lithium hydrogen selenide (#40) was studied in r2SCAN, where its energy of formation equals -0.75 eV per atom.

Within rVV10, S2Se4W2Zr (#164) is found to have an energy of formation of -0.63 eV per atom.

CaZn4 (#139) (on the lattice of CaAl4) was studied in PBEsol, where its density of states within about 0.2 eV of the Fermi level equals 0.532 states/eV per atom, its Drude plasma energy (mean over directions) equals 6.800 eV, its Drude plasma energy (in the basal plane) equals 6.979 eV, its Drude plasma energy (along c) equals 6.429 eV, its resistivity times mean free path, ρλ (mean over directions) equals 9.387 10⁻¹⁶ Ω m² and its resistivity times mean free path, ρλ (in the basal plane) equals 8.619 10⁻¹⁶ Ω m².

NbP2Ti (#160) was studied in r2SCAN, where its resistivity times mean free path, ρλ (in the basal plane) equals 14.25 10⁻¹⁶ Ω m² and its resistivity times mean free path, ρλ (along c) equals 10.75 10⁻¹⁶ Ω m².

As5Ca5P3 (#8) was studied in PBEsol, where its mean electron mass equals 0.43 electron masses.

Within HSE06, PdSiZr (#187) is found to have a bulk modulus of 165 GPa.

ordered ZrSi0.5Ge0.5O4 (#119) was studied in HSE06, where its lowest optical phonon at the zone centre (negative if imaginary) equals 132.3 cm⁻¹.

Within PET-OMat-S (machine-learned potential), C2CrMoTaV (#99) is found to have a volume of 11.6 Å³ per atom.

When MgGeN2 (Pna21) is measured, the band gap is 4.28 eV (film, optical transmittance). Within SCAN0, magnesium germanium nitride (#160) is found to have a calculated smallest direct gap of 2.387 eV.

Within r2SCAN, Na2ClBr (P-4m2) is found to have a volume of 32.1 Å³ per atom.

ZnGa2SiP4 (I-42m) was studied in PBEsol, where its highest zone-centre vibration of the computed cell equals 467.9 cm⁻¹.

Within SOGGA, GaIn3N5Y (#160) (remark: doubtful: the gap is so narrow that the bands may be inverted) is found to have a mean electron mass of 0.07 electron masses.